{"compound": "Bi2In2Se5", "space_group": "P-3m1", "method": "r2SCAN+rVV10", "calculated band gap [eV]": 0.00}
{"compound": "monoclinic GeSiTe₃", "space_group": "#14", "method": "hybrid DFT (HSE06)", "calculated band gap [eV]": 1.33}
{"compound": "tetragonal KNa₂AsO₄", "space_group": "#121", "method": "DD-r2SCANH with spin-orbit coupling", "calculated band gap [eV]": 8.07}
{"compound": "wurtzite BeO", "space_group": "#186", "method": "hybrid DFT (HSE06)", "calculated band gap [eV]": 9.57, "experiment": "band gap 10.6 eV (wurtzite)"}
{"compound": "BiScO3", "space_group": "C2/c", "method": "hybrid DFT (HSE06)", "calculated band gap [eV]": 3.89}
{"compound": "monoclinic Sc₂GeO₅", "space_group": "#15", "method": "hybrid DFT (HSE06)", "calculated band gap [eV]": 6.16}
{"compound": "rhombohedral Al₂CS", "space_group": "#166", "method": "evGW0", "calculated band gap [eV]": 4.05}
{"compound": "cubic Mn₇Co", "space_group": "#229", "method": "DFT (r2SCAN)", "calculated band gap [eV]": 0.00}
{"compound": "tetragonal NaGaTe₂", "space_group": "#140", "method": "r2SCANh", "calculated band gap [eV]": 1.05}
{"compound": "sulvanite Cu₃NbSe₄", "space_group": "#215", "method": "an optimally tuned hybrid with spin-orbit coupling", "calculated band gap [eV]": 2.45, "experiment": "band gap 2.14 eV (powder, optical absorption)"}
{"compound": "orthorhombic SiSe", "space_group": "#36", "method": "hybrid DFT (HSE06)", "calculated band gap [eV]": 1.02}
{"compound": "frohbergite (FeTe₂)", "method": "hybrid DFT (HSE06)", "calculated band gap [eV]": 1.09, "experiment": "band gap 0.35 eV (electrical transport)"}
{"compound": "monoclinic ordered MgGeSb₁.₅P₀.₅", "space_group": "#5", "method": "hybrid DFT (HSE06)", "calculated band gap [eV]": 1.18}
{"compound": "Ti2SnO6", "space_group": "P-31m", "method": "B3LYP", "calculated band gap [eV]": 3.70}
{"compound": "tetragonal MgBeSi₂As₄", "space_group": "#82", "method": "hybrid DFT (HSE06)", "calculated band gap [eV]": 1.78}
{"compound": "cubic LiCu", "space_group": "#227", "method": "DFT (r2SCAN)", "calculated band gap [eV]": 0.00}
{"compound": "tetragonal PrCr₂Si₂C", "space_group": "#123", "method": "DFT (r2SCAN)", "remark": "4f levels left out", "calculated band gap [eV]": 0.00}
{"compound": "trigonal ordered MoTe₀.₅Se₁.₅", "space_group": "#156", "method": "DD-r2SCANH with spin-orbit coupling", "calculated band gap [eV]": 1.08, "experiment": "MoTe0.5Se1.5 (alloy, P63/mmc): optical gap 1.42 eV (1 layer, photoluminescence peak)"}
{"compound": "orthorhombic Ca₂GaPN₄", "space_group": "#31", "method": "DD-r2SCANH with spin-orbit coupling", "calculated band gap [eV]": 3.20}
{"compound": "CaAl2Ge2O8", "space_group": "P-3", "method": "DFT (r2SCAN)", "calculated band gap [eV]": 4.50}
{"compound": "La2Ni2Rh", "space_group": "Cmce", "method": "DFT (r2SCAN)", "calculated band gap [eV]": 0.00}
{"compound": "monoclinic Bi₄CdSe₇", "space_group": "#11", "method": "hybrid DFT (HSE06)", "calculated band gap [eV]": 1.34}
{"compound": "2H-CuAlO₂", "method": "r2SCAN0", "calculated band gap [eV]": 4.61}
{"compound": "trigonal Sr₃P₂O₂S₆", "space_group": "#147", "method": "hybrid DFT (HSE06)", "calculated band gap [eV]": 4.04}
{"compound": "Y2HgO4", "space_group": "C2/m", "method": "r2SCANh", "calculated band gap [eV]": 3.58}
{"compound": "Ca2Sb2O7", "space_group": "Imma", "method": "DD-r2SCANH with spin-orbit coupling", "calculated band gap [eV]": 5.26, "experiment": "band gap 3.6 eV (powder)"}
{"compound": "orthorhombic RbAgO₂", "space_group": "#63", "method": "hybrid DFT (HSE06)", "calculated band gap [eV]": 2.75}
{"compound": "trigonal Bi₄Al₂S₉", "space_group": "#165", "method": "HSE06+D3", "calculated band gap [eV]": 1.38}
{"compound": "orthorhombic C₂N₂", "space_group": "#61", "method": "DFT (r2SCAN)", "calculated band gap [eV]": 5.15}
{"compound": "triclinic CuZn₃InS₅", "space_group": "#1", "method": "hybrid DFT (HSE06)", "calculated band gap [eV]": 2.22}
{"compound": "orthorhombic PbGa₂Te₄", "space_group": "#66", "method": "hybrid DFT (HSE06)", "calculated band gap [eV]": 1.30}
{"compound": "orthorhombic NaYGeO₄", "space_group": "#62", "method": "DFT (r2SCAN)", "calculated band gap [eV]": 4.42}